Calculations on rhombohedral HfZr3Se8 (space group R-3m) with PBE yield a density of states within about 0.4 eV of the Fermi level of 0.436 states/eV per atom. Calculations on orthorhombic Si5C3Ge2 (space group Imm2) (+3% biaxial strain in the (001) plane) with PET-OMat-S (machine-learned potential) yield a volume of 14.6 Å³ per atom. Calculations on monoclinic ZrW2TiSi4 (space group Pm) with r²SCAN (remark: doubtful: it includes the strain energy of another functional's geometry) yield a formation energy of -0.36 eV per atom. With PBE, we obtain for trigonal LuNbTe2 (space group P-3m1) a density of 8.985 g/cm³, a mean distance to the nearest neighbour of 2.893 Å, a lattice constant a of 3.755 Å, a lattice constant c of 7.916 Å and a mean distance from the Lu site to its 12 nearest neighbours of 3.390 Å. Calculations on orthorhombic RbFeZrF7 (space group Cmcm) with PBE+U yield a formation energy of -3.50 eV per atom. Calculations on cubic double perovskite Sr2GaSbO6 with PBE yield a volume of 12.7 Å³ per atom. Calculations on rhombohedral InGaAsSb (space group R3m) (+3% biaxial strain in the (10-10) plane) with optB88-vdW yield a density of states at the Fermi level of 0.126 states/eV per atom, an energy relative to the unstrained cell of 12.86 meV/atom and a mean in-plane stress, positive in tension of 2.175 GPa. Calculations on cubic Ti2Ni (space group Fd-3m) (at 6 GPa) with WC (remark: doubtful: the average over energy may be far from the value at the Fermi level itself, and can even change the other way) yield a density of states within about 0.4 eV of the Fermi level of 1.431 states/eV per atom. Calculations on monoclinic CdZn3O4 (space group Cm) (+2% uniaxial strain along [100], other dimensions held) with PBE+D3(BJ) yield a hole mass (harmonic mean over directions) of 0.296 m_e. With PBEsol, we obtain for orthorhombic KLaSn2O6 (space group Amm2) a mean electron effective mass of 0.17 electron masses. With PBEsol, we obtain for Li3In (space group I4/mmm) a volume of 17.9 Å³ per atom. Calculations on cubic MoCo2 (space group Fd-3m) (+0.75% uniaxial strain along [001]) with PBEsol yield a density of 10.10 g/cm³, a mean distance to the nearest neighbour of 2.443 Å, a shortest distance from Mo to its first shell of neighbours of 2.710 Å, a longest distance from Mo to its first shell of neighbours of 2.837 Å and a mean transverse strain of -0.221 %. With LDA, we obtain for orthorhombic Rb2PdTe2 (space group Immm) (-1.5% biaxial strain in the (001) plane) a lowest optical phonon at the zone centre (negative if imaginary) of 42.83 cm⁻¹. Calculations on Ge2SbInSe5 (space group P3m1) with LDA yield a volume of 23.1 Å³ per atom. Calculations on In2Al2P3Sb (space group Cmm2) (Cmm2 order) with PET-MAD-S 1.6+D3(BJ) (machine-learned potential) yield a volume of 24.7 Å³ per atom. Calculations on BN (space group F-43m) with r²SCAN yield a volume of 5.9 Å³ per atom. In experiments on BN (F-43m), the volume is 5.91 Å³/atom (diffraction). Calculations on orthorhombic NbZr3C2Ge2 (space group Cmm2) with PBE yield a volume of 20.4 Å³ per atom. Calculations on rhombohedral Zn5S4Se (space group R3m) with Stillinger-Weber (force field) yield an elastic constant C44 of 25.35 GPa, a Poisson's ratio (Hill average) of 0.353, a longitudinal speed of sound in a polycrystal of 5.237 km/s, a transverse speed of sound in a polycrystal of 2.499 km/s and an elastic Debye temperature of 306.1 K. With PET-OMAD-S (machine-learned potential), we obtain for monoclinic Hf2SiN4 (space group Pm) a lowest optical phonon at the zone centre (negative if imaginary) of -66.09 cm⁻¹. With PBE, we obtain for orthorhombic MnFePtNi (space group Pmmm) (+6.75% shear strain between [100] and [010]) a net magnetic moment of 0.00 μB per atom. Calculations on trigonal HfSi5C6 (space group P3m1) with PBE yield a formation energy of -0.16 eV per atom. With PET-MAD-S 1.6 (machine-learned potential), we obtain for SbF3 (space group Fm-3m) a volume of 11.2 Å³ per atom. Measurements on SbF3 (Ama2) find a volume of 16.76 Å³/atom (diffraction). With AM05, we obtain for ZrTiNb2N4 (space group C2/m) a density of states within about 0.2 eV of the Fermi level of 0.336 states/eV per atom. Calculations on monoclinic K2LiCo3F12 (space group C2/m) with PBE+U yield a largest spin moment on one atom of 3.260 μB. With AM05, we obtain for NiAs-type ScTe (space group P63/mmc) (+3% biaxial strain in the (0001) plane) a density of states within about 0.2 eV of the Fermi level of 0.767 states/eV per atom, an energy relative to the unstrained cell of 7.791 meV/atom and a mean in-plane stress, positive in tension of 1.568 GPa. Calculations on omega-Ta (space group P6/mmm) with RPBE yield a density of states within about 0.2 eV of the Fermi level of 1.073 states/eV per atom and a mean Fermi velocity of 4.539 10⁵ m/s. With PBEsol, we obtain for trigonal Sn3STe2 (space group P-3m1) a lattice constant a of 4.327 Å, a lattice constant c of 10.49 Å, a density of 6.277 g/cm³, a mean distance to the nearest neighbour of 3.017 Å, a shortest distance from Sn to its first shell of neighbours of 2.908 Å and a longest distance from Sn to its first shell of neighbours of 3.129 Å. With PBE, we obtain for trigonal AuIn (space group P3m1) (-3% biaxial strain in the (0001) plane) a density of states within about 0.4 eV of the Fermi level of 0.339 states/eV per atom, an energy relative to the unstrained cell of 5.133 meV/atom and a mean in-plane stress, positive in tension of -1.150 GPa. Calculations on trigonal InGa3Se3S (space group P3m1) (at 4 GPa) with PBE+D3(BJ) yield a lattice constant a of 3.702 Å, a lattice constant c of 15.15 Å, a density of 5.476 g/cm³, a mean distance to the nearest neighbour of 2.451 Å, a shortest distance from Ga to its first shell of neighbours of 2.361 Å and a longest distance from Ga to its first shell of neighbours of 2.567 Å. With r²SCAN, we obtain for tetragonal LiAu2As2 (space group I4/mmm) a volume of 20.7 Å³ per atom. Calculations on AlGa2P3 (space group P3m1) with PBEsol yield a calculated smallest direct gap of 1.880 eV. With LDA, we obtain for trigonal HfZrSe3Te (space group P3m1) (-0.5% biaxial strain in the (0001) plane) a density of states within about 0.2 eV of the Fermi level of 0.201 states/eV per atom.